| crystal | symmetry | method | result | expt. |
|---|---|---|---|---|
| ordered Ba0.5Sr0.5Mg2InGa | Amm2 | HSE | calculated band gap Eg 0.00 eV | - |
| α-CdP2 | - | r²SCAN | mass per unit volume 4.134 g/cm^3; mean NN distance 2.295 Å; unit-cell edge length a 9.937 Å; b-axis length 5.429 Å; cell parameter along the c axis 5.193 Å; mean distance between the cadmium site and the 4 closest atoms 2.590 Å | density 4.19 g/cm³ (α, single crystal, directly measured density), a = 9.9, b = 5.408, c = 5.171 Å (diffraction, on the paper's own axes) |